Crystal, Symmetry, Case, Theory, Remark, Result, observed
Ru₄RhAg, P6̄m2, -, optPBE-vdW, -, cell volume per atom 15 Å3/atom, -
InGa₅Se₅S, Cm, -, PET-OMAD-S+D3(BJ) (machine-learned potential), without LO-TO splitting, maximum zone-center phonon frequency (no LO-TO splitting) 325 1/cm, -
Bi₂S₂Te, C2/m, +1.5% uniaxial strain along [100], PBEsol, -, computed smallest direct gap 1.058 eV, -
CdZn₃SSe₃, Cm, -, PBEsol, -, polycrystalline transverse sound velocity 2.199 km/s; θD^el 258.5 K, -
SrAgO₂, C2/m, -1.2% uniaxial strain along [001], r2SCAN+D3(BJ), -, lowest zone-center optical phonon frequency (negative if imaginary) 55.72 1/cm, -
ordered ZnSe₀.₂₅Te₀.₇₅, P4̄m2, -, PBEsol, without LO-TO splitting, maximum zone-center phonon frequency (no LO-TO splitting) 209 1/cm, -
YWN3, R3c, -, DD-r2SCANH, -, computed bandgap 2.4 eV, -
ordered In₀.₅Ga₀.₅N, Cm, -, HSE06, -, computed bandgap 1.6 eV, "In0.5Ga0.5N (alloy, wurtzite, P63mc): band gap = 1.75 eV (film, 295 K, optical absorption)"
NbNiAg, P6₃/mmc, -, r²SCAN, -, mass per unit volume 9.666 g/cm^3; average nearest-neighbor distance 2.580 Å; cell parameter a 4.399 Å; c-axis length 5.320 Å; average nearest-neighbor distance at the 11-coordinate Ni site 2.740 Å, -
Ba₂Au₄ZnGaIn₂, C222, "+2% biaxial strain in the (001) plane, other dimensions held", LDA, -, D(E) averaged from about 0.2 eV below to about 0.2 eV above EF 0.575 states/eV per atom, -
Cu2ZnGeSeS3, Cm, -, r2SCAN+rVV10, -, direction-averaged hole mass mh (harmonic mean) 0.340 m_0; alloy formation enthalpy from the I4̄2m parent compounds Cu₂ZnGeSe₄ and Cu₂ZnGeS₄ 4.151 meV atom⁻¹, -
Sn₂PtS₆, P3̄1m, -, r2SCAN+rVV10, -, CBM effective mass 0.69 m_0, -
BeCu2BrCl3, Cm, -2.4% biaxial strain in the (010) plane, PET-OMat-S (machine-learned potential), -, cell volume per atom 21 Å3/atom, -
MgZnCdSnSe₄, I4̄, -, Hartree-Fock, -, computed smallest direct gap 7.102 eV, -
BeZn3Se3Te, R3m, -, PBEsol, doubtful, direction-averaged optical dielectric constant 7.569; directionally averaged long-wavelength refractive index 2.751, -
NbMo₄Si, Amm2, -, vdW-DF3-opt1, -, cell volume per atom 15 Å3/atom, -